Simulation summary

formula & symmetry & case & functional & computed VBM–CBM gap [eV] & expt. \\
\hline
BrHSSr & P6$_{3}$mc, no. 186 & - & r2SCAN & 4.58 & - \\
half-Heusler YNiBi & F-43m & at 8 GPa & WC & 0.23 & - \\
TlAsS2 & R3m & - & HSE06 & 1.33 & TlAsS2 (lorandite, P21/c): band gap 2.25 eV (single crystal, polarized optical spectroscopy) \\
calcium scandium oxide (CaSc$_{2}$O$_{4}$) & Fd-3m, no. 227 & - & HSE06 & 5.57 & - \\